DFT results

In the lab, AgSbO3 (Fd-3m) shows a = 10.32 Å (pyrochlore type, X-ray powder diffraction). When AgSbO3 in Fd-3m is calculated with rev-vdW-DF2, the unit cell dimension a is 10.366 Å. When InN (F-43m) is measured, the highest zone-centre phonon is 457 cm⁻¹ (film, Raman scattering). We ran r2SCAN+D3 on wurtzite InN in P63mc (remark: without LO-TO splitting) and found that its ω<sub>max</sub>(Γ) is 580 cm^-1.